compound; space group; system; functional; remark; result; experiment
AuBi2As; -; (11-20) film, about 10 Å thick (on the ordered crystal's own axes), with Ni for the outermost Au; GGA-PBEsol; -; "mean distance to the nearest neighbour 2.727 Å; height between the outermost atoms 8.232 Å; distance from a replaced site to the nearest atom of the rest of the film 2.570 Å"; -
Co3Pd3Ni; R3m; (11-20) surface plane, thickness t = 6.5 Å; r²SCAN; -; surface energy 1.82 J/m2; -
Y6In2NO; Fm-3m; -; vdW-DF; -; density of states within about 0.4 eV of the Fermi level 0.474 states/eV per atom; -
MoNiB2; -; film with its surfaces parallel to the (001) planes, film thickness ~13 Å, plane indexed on the ordered lattice; TM; -; work function 4.59 eV; -
cubic Laves phase ZrFe2; -; neutral Zr_Fe center, iron-rich, 24 atoms/cell; r²SCAN; -; formation energy 2.07 eV; -
BaTiS4; C2/c; -; PET-MAD-S 1.6 (machine-learned potential); -; bulk modulus 34 GPa; -
Ba4IrO6; R-3c; Rb_Ba center (8-fold site), 1/16 substitution; revPBE0; -; "calculated widest gap near the Fermi level 1.300 eV; calculated gap between filled and empty levels 0.639 eV; net spin moment of the cell 5 μB; largest spin moment on one atom 0.805 μB"; -
ordered MgGeSb0.5AsP0.5; C2; -; PET-OMAD-S (machine-learned potential); -; volume 25.3 Å³/atom; -
CsMgH3; R-3m; Na_Mg center (site 1 of 2), dopant: Na, 8.33%; optB88-vdW; doubtful; "net spin moment of the cell 0.343 μB; largest spin moment on one atom 0.032 μB"; -
Pb3SnSe2Te2; Cm; -; HISS; -; calculated band gap 0.89 eV; -
ordered YAs0.2Sb0.8; I4/mmm; (100) surface plane, thickness t = 8.6 Å; r²SCAN; -; work function 3.90 eV; -
hexagonal GST-147; -; Mg_Sb center (site 1 of 2), 1/16 substitution; rVV10; -; substitution energy -1.10 eV; -
Cs4FeO3; P-1; Au substituting for Fe, 1 in 4; r²SCAN; -; calculated gap between filled and empty levels 0.542 eV; -
NaMnSi2O6 pyroxene; -; -; HISS; -; magnetic moment 0.40 μB/atom; -
TiFeCuAl; F-43m; neutral Cu_Ti center, 32-atom simulation cell, with respect to the elemental phases; GGA-PBEsol; -; formation energy 1.16 eV; -
ordered SnS1.5Te0.5; P3m1; Br_S center (site 3 of 6), 1/18 substitution; r2SCAN+D3(BJ); -; density of states within about 0.4 eV of the Fermi level 0.277 states/eV per atom; -
Na2ZnSn2S6; Fdd2; Hg_Na center, 1/8 substitution; r2SCAN+rVV10; -; substitution energy 3.14 eV; -
RhPt3; P4/mmm; (110) surface plane, thickness t = 3.9 Å; r²SCAN; -; density of states within about 0.2 eV of the Fermi level 1.433 states/eV per atom; -
ordered ZrSnS3.5Se0.5; Pm; isolated sheet, 2-layer stack; HSE06+D3; -; electron effective mass 0.32 m_e; -
Hf2MoPtSi2; Pmn21; (100) surface, 11.1 Å film; r²SCAN; -; surface energy 2.46 J/m2; -
chalcopyrite GaAs0.5Sb0.5; -; Se_As center, 1/8 substitution; HSE; doubtful: it includes the strain energy of another functional's geometry; substitution energy 0.67 eV; -
K8BC7; P2; widely separated impurity pair; HSE12; -; "calculated widest gap near the Fermi level 2.152 eV; calculated gap between filled and empty levels 2.152 eV; net spin moment of the cell 2 μB; largest spin moment on one atom 0.173 μB"; -
orthorhombic tin selenide; Pnma; isolated sheet, layer number N = 1; MS2; -; ionization potential 4.53 eV; SnSe (orthorhombic (GeS-type, Pnma)): ionisation energy = 4.92 eV ((100) face, XPS secondary cut-off)
IrRhP4; Pc; -; LC-ωPBE; doubtful: it includes the strain energy of another functional's geometry; energy of mixing from RhP2 and IrP2 in the P21/c structure -0.303 meV/atom; -